{"formula": "Nb1 Pt2 S4 Se2", "sg": "C2/m", "case": "under 6 GPa", "xc": "r2SCAN+D3(BJ)", "electronic DOS in a window of about ±0.2 eV centered on the Fermi energy [states/eV per atom]": 0.441}
{"formula": "Ag1 Al2 Li1 Te4", "sg": "I4̄", "xc": "PET-OMat-S (machine-learned potential)", "lowest zone-center optical phonon frequency (negative if imaginary) [1/cm]": 38.66}
{"formula": "Cu2 P2 Th1", "sg": "P3̄m1", "xc": "HSE06", "calculated E_gap [eV]": 0.42}
{"formula": "RuPd3", "sg": "Pm-3m", "xc": "rSCAN", "electronic DOS in a window of about ±0.2 eV centered on the Fermi energy [states/eV per atom]": 1.475}
{"formula": "MgCd2SnO4", "sg": "Imm2", "xc": "LDA", "remark": "doubtful: it includes the strain energy of another functional's geometry", "formation energy [eV/atom]": -1.44}
{"formula": "C1 S14", "sg": "R3̄m", "case": "-1.5% (0001) biaxial strain", "xc": "M06-2X", "calculated E_gap [eV]": 5.99}
{"formula": "F12 Mn1 Sn1 Tl4", "sg": "R3̄m", "xc": "PBEsol", "calculated E_gap [eV]": 2.16}
{"formula": "Cu4 Pt5 Rh1", "sg": "P4/mmm", "xc": "PBEsol", "C33 [GPa]": 268.6, "C44 [GPa]": 102.7, "VRH Poisson's ratio": 0.352, "polycrystalline longitudinal sound velocity [km s⁻¹]": 4.562, "S-wave velocity of the polycrystalline material [km s⁻¹]": 2.178, "Debye temperature from elastic constants [K]": 306.6}
{"formula": "Hf1 Te6 Ti1 Zr1", "sg": "Cm", "case": "-1% uniaxial strain parallel to [010]", "xc": "r2SCAN+D3(BJ)", "calculated E_gap [eV]": 0.00}
{"formula": "Al4GeO4", "sg": "Cmc21", "xc": "SevenNet-l3i5 (machine-learned potential)", "cell volume per atom [Å3/atom]": 16.1}
{"formula": "Ag2 Au1 Te2", "sg": "C2/m", "case": "+2.4% (010) biaxial strain", "xc": "PBEsol", "εzz (z normal to the (010) plane) [%]": -1.919}
{"formula": "Cs1 Nb1 O4 Rb2", "sg": "Aem2", "xc": "optB86b-vdW", "remark": "doubtful: it includes the strain energy of another functional's geometry", "energy relative to the I4̄2m ordering [meV per atom]": 17.33}
{"formula": "Pb5Mg2Se2Te5", "sg": "R3m", "case": "+1% biaxial strain in the (0001) plane", "xc": "r²SCAN", "cell volume per atom [Å3/atom]": 31.1}
{"formula": "Co11 Ir1", "sg": "P6̄2m", "xc": "BEEF-vdW", "net magnetic moment μ [Bohr magnetons per atom]": 1.57}
{"formula": "α-nitrogen", "sg": "Pa3̄", "case": "under 1 GPa", "experiment": "N2 (Pa-3): optical gap 8.5 eV (film, 6 K, VUV absorption)", "xc": "rev-vdW-DF2", "remark": "doubtful: the pseudopotential, basis or grid may have caused an error", "calculated Eg (direct) [eV]": 6.876}
{"formula": "K2TeO4", "sg": "I4/mmm", "case": "on the lattice of Rb2TeO4", "xc": "r²SCAN", "reciprocal of the direction-averaged inverse hole effective mass [mₑ]": 2.467, "isotropic shear modulus μ (Hill approximation) [GPa]": 30.22, "E_Hill [GPa]": 65.13, "C11 [GPa]": 174.5, "C12 [GPa]": 10.99}